Calculated properties

PBEsol predicts that EuPdCdZn (space group F$\bar{4}$3m, no. 216) has a formation enthalpy of -0.37 eV atom⁻¹.
PBE gives Nb$_2$AsP (space group Imm2, no. 44) a formation enthalpy of -0.86 eV atom⁻¹.
PBEsol predicts that TiMoN$_2$ (space group P$\bar{3}$m1, no. 164) has a formation enthalpy of -1.17 eV atom⁻¹.
PBEsol gives HfSiC2 (space group P3m1) a formation enthalpy of 0.32 eV atom⁻¹.
PBEsol predicts that LiSi (lithium monosilicide) (space group Fd$\bar{3}$m, no. 227) has a formation enthalpy of 0.03 eV atom⁻¹. As measured, LiSi (I41/a) has a formation enthalpy of -36.61 kJ/mol, or -0.1897 eV/atom (powder, 298 K).
PBE predicts that BaPbHf$_2$O$_6$ (space group P4/mmm, no. 123) has a formation enthalpy of -3.02 eV atom⁻¹.
PBE+D3(BJ) gives Rb$_3$HI$_2$ (space group P4/mmm, no. 123) a formation enthalpy of -1.12 eV atom⁻¹.
PBE+U predicts that ZnMnPO$_5$ (space group C2/c, no. 15) has a formation enthalpy of -2.29 eV atom⁻¹.
revTPSS predicts that Pb$_5$C$_4$Ge (space group R3m, no. 160) (remark: doubtful: it includes the strain energy of another functional's geometry) has a formation enthalpy of 1.28 eV atom⁻¹.
PBEsol predicts that GeInSbSe$_4$ (space group I$\bar{4}$m2, no. 119) has a formation enthalpy of -0.24 eV atom⁻¹.
MACE-MPA-0 (machine-learned potential) gives Cd$_4$STe$_3$ (space group Pm, no. 6) a formation enthalpy of -0.39 eV atom⁻¹.
PET-OMAD-S (machine-learned potential) predicts that TiSn2S3Se3 (space group P3m1) (remark: doubtful: it includes the strain energy of another functional's geometry) has a formation enthalpy of -0.63 eV atom⁻¹.